CuC2N3H2 (P-1): theory against experiment

### Volume
| source | value | notes |
|---|---|---|
| experiment | 10.84 Å³/atom | 293 K, diffraction |
| r²SCAN+rVV10 | 10.01 Å³/atom | calculated |